Calculations on the (001) surface of perovskite NdCuO3 [Pnma] with r²SCAN yield a γ_surf of 1.4 J/m². Calculations on the (100) surface of AlIrTa2O8 [P-421m] with r²SCAN yield a γ_surf of 1.5 J/m². Calculations on the (112) surface of tetragonal Fe2B [I4/mcm] with r²SCAN yield a γ_surf of 2.6 J/m². Calculations on the tetragonal PdRe4Ta2Ti3 (110) surface [P4/mmm] with r²SCAN yield a γ_surf of 3.0 J/m². With HSE06, we obtain for trigonal Y2KAsTe2 [P-3m1] a calculated minimum direct band gap of 2.04 eV and a calculated band gap in the presence of spin-orbit coupling of 0.57 eV. With r²SCAN, we obtain for Li2CdSiTe2S2 [C2] a calculated E_g of 2.1 eV. Calculations on the monoclinic BeCu4Si2S7 (010) surface [Cc] (slab: large) with the study of adsorption in HSE06+D4 (starting from r2SCAN's structures) (remark: at this coverage) yield an adsorption energy of hydrogen from HSE06 with the D4 dispersion correction of -0.08 eV. With DD-RSH-CAM with spin-orbit coupling, we obtain for Ag4(SO4)Te [P213] a calculated E_g of 2.2 eV. With r2SCAN+rVV10, we obtain for the triclinic AgCsTe (11-2) surface [P-1] a γ_surf of 0.3 J/m². Calculations on rhombohedral Bi3Y4CsTe2 [R-3m] with r2SCAN+rVV10 yield a net magnetic moment μ of 0.0 μB per atom. With r²SCAN, we obtain for NaLi3O2 [P4/nmm] a net magnetic moment μ of 0.0 μB per atom. Calculations on Ta2Nb2C3As [P63/mmc] with r²SCAN yield a net magnetic moment μ of 0.0 μB per atom. With G0W0 with spin-orbit coupling, we obtain for monoclinic Bi3SbTe6 [P21/m] a calculated E_g of 0.6 eV. With r²SCAN, we obtain for monoclinic TiHf4C4N [C2/m] a heat of formation of -1.3 eV/atom. With r²SCAN, we obtain for the monoclinic ZrHfO4 (102) surface [P21] a γ_surf of 1.5 J/m². With r²SCAN, we obtain for the monoclinic Ba24LiSb6I29 (100) surface [C2/m] an ionization energy of 3.0 eV. With r²SCAN, we obtain for Va_O^{0} in monoclinic ZrAg4O5 [C2/m] a change in net magnetic moment per vacancy of 2.07 Bohr magnetons. With HSE06, we obtain for cubic ZnO [I-43m] a net magnetic moment μ of 0.0 μB per atom. Experiment gives ZnO (P63mc) a saturation moment per atom of 0.0045 μB (298 K, defect-induced magnetism, 480 nm thick film, maximum versus thickness; bulk is diamagnetic, SQUID magnetometry). Calculations on cubic Ti8N7 [Fm-3m] with r²SCAN yield a rigidity modulus of 153 GPa and a Young's modulus (Y) of 385 GPa. With r²SCAN, we obtain for tetragonal Ra3Ge4Se [I4/mcm] (no spin) a calculated minimum direct band gap of 0.96 eV. With r2SCAN+U, we obtain for hexagonal Al8Co3BeO16 [P63mc] an average volume per atom of 9 Å³/atom. Calculations on the tetragonal Ni4YP4 (102) surface [P4/mmm] (no spin) with r²SCAN yield a γ_surf of 1.0 J/m². Calculations on tetragonal Y3PON4 [I4/mcm] with HSE06 yield a calculated E_g of 2.7 eV. Calculations on KS9 [C2] with r2SCAN+rVV10 (remark: with most of the surface rearranged) yield an elongation ratio of the Wulff shape of 1.01. Calculations on orthorhombic Ga2Sc4YSrSi2S2 [Cmcm] with r²SCAN yield a rigidity modulus of 49 GPa and a Young's modulus (Y) of 121 GPa. With r2SCAN+U+rVV10, we obtain for monoclinic Al5Cu4Si4O18 [Pm] a heat of formation of -2.7 eV/atom. With r2SCAN+rVV10, we obtain for rhombohedral Fe2S3O12 [R-3] a maximum local magnetic moment of 3.98 Bohr magnetons, a saturation magnetic polarisation J_s of 0.00 T and an E(lowest non-FM order) − E(FM) of -28 meV per magnetic atom. Experimentally, Fe2S3O12 (monoclinic, P21/c) has an ordered moment of 4.52 μB (for Fe, 4.2 K, both Fe sites constrained equal, powder neutron diffraction). Calculations on trigonal ZrZnSe3 [P-3m1] with r²SCAN yield a net magnetic moment μ of 0.0 μB per atom. Calculations on orthorhombic Ca2PN3 [Cmce] with r²SCAN yield a density of 3.38 g/cc, an energy above the convex hull of competing phases of -228 meV atom⁻¹ and a cohesion energy of 4.98 eV/atom. With HSE06, we obtain for monoclinic Sr2Ba4C9 [C2/m] a calculated minimum direct band gap of 0.87 eV and a calculated band gap in the presence of spin-orbit coupling of 0.87 eV. With the study of adsorption in HSE06 (starting from r2SCAN's structures), we obtain for the tetragonal Pd4Sb (121) surface [I4/m] a DFT-HSE06 adsorption energy of atomic hydrogen of -0.63 eV, a DFT-HSE06 adsorption energy of atomic sulfur of -1.05 eV and an E_ads(H) − E_ads(S) (HSE06) of 0.42 eV. Calculations on hexagonal YN [P63/mmc] with HSE06 yield a calculated minimum direct band gap of 1.98 eV and a calculated band gap in the presence of spin-orbit coupling of 1.69 eV. When YN (Fm-3m) is measured, the smallest direct gap is 1.45 eV (powder, optical absorption edge) and the band gap is 1.5 eV.